Computed values

tetragonal Cs2CrVCl6 (P42/mcm, no. 132)
functional: r²SCAN+U
calculated minimum direct band gap: 0.72 eV

antiperovskite Pr3InN (Pm-3m)
functional: r²SCAN+rVV10
V/N: 26 A^3/atom
experiment: volume = 25.14 Å³/atom (diffraction)

Li2US2 (I4/mmm)
functional: DFT (PBE)
mass per unit volume: 6.45 g/cc
signed distance to the hull of all other phases (positive above): 279 meV/atom
cohesive energy: 4.21 eV atom⁻¹
density of states at the Fermi energy: 1.15 per eV per atom

hexagonal CsBaBi (P63/mmc, no. 194)
functional: r²SCAN with spin-orbit coupling
r2SCAN+SOC band gap: 0.51 eV

rhombohedral Ni(OH)3 (R3c, no. 161)
functional: r²SCAN+U+rVV10
largest atomic magnetic moment: 1.13 μB
saturation magnetic polarisation Js: 0.24 T
absolute value of the spin polarization at EF: 100 %

Cs3FeS3 (C2/m)
functional: r²SCAN+rVV10
mass per unit volume: 3.90 g/cc
signed distance to the hull of all other phases (positive above): -17 meV/atom
cohesive energy: 3.58 eV atom⁻¹

trigonal Te (P3221)
functional: DFT (PBE)
V/N: 35 A^3/atom
experiment: volume = 33.94 Å³/atom (diffraction)

cubic LiMgPtSb (F-43m, no. 216)
functional: r2SCAN meta-GGA
V/N: 17 A^3/atom

monoclinic LiGaSi2O6 (C2, no. 5)
functional: r2SCAN meta-GGA
total magnetic moment per atom: 0.0 Bohr magnetons per atom

orthorhombic KAuO2 (Cmcm, no. 63)
functional: DFT (PBE)
V/N: 21 A^3/atom
experiment: KAuO2 (Pmmm): volume = 15.75 Å³/atom (diffraction)

tetragonal Nb2ReB2 (P4/mbm, no. 127)
functional: r2SCAN meta-GGA
ΔHf: -0.7 eV atom⁻¹

monoclinic Ag2FeO3 (C2/m, no. 12)
functional: r²SCAN+U
largest atomic magnetic moment: 3.99 μB
saturation magnetic polarisation Js: 0.00 T
energetic preference for ferromagnetism over the lowest-lying alternative ordering: -26 meV per magnetic atom

RbAgS (P4/nmm)
functional: HSE06 hybrid DFT
calculated energy gap: 1.7 eV

cubic LiTaFe2H6 (Fm-3m, no. 225)
functional: r2SCAN meta-GGA
mass per unit volume: 7.31 g/cc
cohesive energy: 3.30 eV atom⁻¹

trigonal ordered Mg0.5Cd0.5Se (P3m1, no. 156)
functional: HSEsol
V/N: 27 A^3/atom

orthorhombic MoB2O6 (Pmn21, no. 31)
functional: r2SCAN meta-GGA
mass per unit volume: 3.21 g/cc
signed distance to the hull of all other phases (positive above): 42 meV/atom
cohesive energy: 6.19 eV atom⁻¹

cubic RbNaGeF6 (F-43m, no. 216)
functional: r²SCAN+rVV10
V/N: 15 A^3/atom

CsMgAuSe2 (Cmme)
functional: HSEsol
V/N: 29 A^3/atom

La2CdGeO6 (R-3)
functional: derived from the RPA on the volume (on PBEsol's orbitals)
density calculated in the random-phase approximation: 7.16 g/cc

rhombohedral TlBiS2 (R-3m, no. 166)
functional: r²SCAN+rVV10
mass per unit volume: 7.41 g/cc
signed distance to the hull of all other phases (positive above): -23 meV/atom
cohesive energy: 3.26 eV atom⁻¹

hexagonal PbYCl5 (P63/mmc, no. 194)
functional: r²SCAN+rVV10
V/N: 26 A^3/atom

orthorhombic PbHgOCl2 (Pmma, no. 51)
functional: HSE06 hybrid DFT
V/N: 23 A^3/atom

NaGd3F10 (R3m)
functional: DFT (PBE)
calculated energy gap: 4.3 eV

Cs2HfTe3 (C2/m)
functional: DFT (PBE)
total magnetic moment per atom: 0.0 Bohr magnetons per atom

Dy2CoCrO6 (P21/c)
functional: BEEF-vdW
remark: 4f moments left out
total magnetic moment per atom: 0.0 Bohr magnetons per atom

tetragonal Sr2MnSbO6 (I4/m, no. 87), double counting: following, kelvin: 600
functional: PBEsol+DMFT at 600 K
magnetic-ion share of the DOS at whichever edge of that gap has the smaller share: 62 %

tetragonal OsReO6 (P4/mmm, no. 123)
functional: r2SCAN meta-GGA
V/N: 13 A^3/atom

trigonal Ag2PdCl6 (P-31m, no. 162)
functional: HSE06 hybrid DFT
calculated minimum direct band gap: 1.30 eV

Ni2Se3 (Cmc21)
functional: r2SCAN meta-GGA
mass per unit volume: 6.90 g/cc
signed distance to the hull of all other phases (positive above): 77 meV/atom
cohesive energy: 3.66 eV atom⁻¹
density of states at the Fermi energy: 0.53 per eV per atom

tetragonal K2Be5H12 (P-4, no. 81)
functional: r2SCAN meta-GGA
mass per unit volume: 1.02 g/cc
signed distance to the hull of all other phases (positive above): 45 meV/atom
cohesive energy: 2.72 eV atom⁻¹

tetragonal BaBe4PdN4 (P4/mcc, no. 124)
functional: r²SCAN+rVV10
calculated minimum direct band gap: 2.24 eV

TiMnCo (Imma)
functional: r2SCAN meta-GGA
ΔHf: -0.3 eV atom⁻¹